Simulation summary

FeB-type HfSi (space group Pnma) | r2SCAN | density 10.13 g/cm³ | mean distance to the nearest neighbour 2.578 Å | lattice constant a 6.865 Å | lattice constant b 3.774 Å | lattice constant c 5.226 Å | shortest distance from Hf to another atom 2.702 Å; vs experimental value: density 10.27 g/cm³ (FeB type), a = 6.889, b = 3.772, c = 5.223 Å (diffraction, on the paper's own axes)
Ca4OS3 (space group Pmn21) | r2SCAN | density 2.248 g/cm³ | mean distance to the nearest neighbour 2.438 Å | lattice constant a 9.065 Å | lattice constant b 7.891 Å | lattice constant c 5.629 Å | mean distance from the Ca site to its first shell of neighbours 2.319 Å